DFT results

Task: estimate the r2SCAN result for TaWS₂Se₂ in P3m1 ((0001) in-plane biaxial strain of +1.5%) (remark: doubtful: the average over energy may be far from the value at the Fermi level itself, and can even change the other way).
Answer: D(E) averaged from about 0.2 eV below to about 0.2 eV above E_F 0.428 states/eV per atom

Task: estimate the PET-OMat-S (machine-learned potential) result for AgYSi₂O₆ in P4/mmm (at 4 gigapascals).
Answer: C44 174.0 GPa

Q: What does r2SCAN give for Li₃Ag in I4/mmm?
A: The mean atomic volume is 16.7 Å^3/atom.

Task: estimate the r2SCAN result for a free-standing 2D crystal of CrPCl (remark: doubtful).
Answer: EA 5.44 eV

Q: What does r2SCAN give for Li₃LaPBi in P3m1?
A: The harmonic mean of the directional hole effective masses is 0.279 m₀.

Q: What does r2SCAN give for YInAlN₃ in P3̄m1 (P3̄m1 configuration, 0% heteroatomic pairs)?
A: The energy relative to the P3m1 ordering is -4.030 meV/atom.

Task: estimate the rSCAN result for VWN₂ in P3m1.
Answer: calculated band gap 0.00 eV

Q: What does MACE-MPA-0 (machine-learned potential) give for γ-TeO₂ in P2₁2₁2₁?
A: The mean atomic volume is 17.0 Å^3/atom.
In experiments on it, the volume is 15.23 Å³/atom (diffraction).

Q: What does r²SCAN+rVV10 give for demicheleite-(Cl) (BiSCl) in Pnma (-4.5% uniaxial strain along [010])?
A: The harmonic mean of the directional hole effective masses is 0.719 m₀.

Q: What does Stillinger-Weber (force field) give for a sheet of WMoS2Se2 (+0.75% biaxial strain in its plane)?
A: The E_strained − E_unstrained is 1.494 meV/atom and the average in-plane stress (tensile positive) is 1.047 N/m.

Q: What does SevenNet-l3i5 (machine-learned potential) give for Cs₄AgF₅ in C2/m?
A: The mean atomic volume is 30.8 Å^3/atom.

Q: What does PBE0@PBE give for NaSbBr₂Cl₂ in Pm ((100) in-plane biaxial strain of +3%)?
A: The calculated band gap is 3.06 eV.

Task: estimate the PBEsol result for HfZrCN in Cm.
Answer: crystal density 10.19 g/cm^3 and average nearest-neighbor distance 2.282 Å

Q: What does HSE06 give for Sn2ZrTiO6 in P4mm (at 4 GPa) (remark: doubtful: the step to a band edge, which was taken from another method's bands, may not hold here)?
A: The calculated direct band gap is 3.540 eV.

Q: What does PBEsol give for Tl₂MgZnH₆ in Fm3̄m ((110) in-plane biaxial strain of +2.4%)?
A: The CBM effective mass is 0.25 m₀.

Task: estimate the PBE+U result for CuFeMo2O8 in C2/c.
Answer: net magnetization 0.00 μB per atom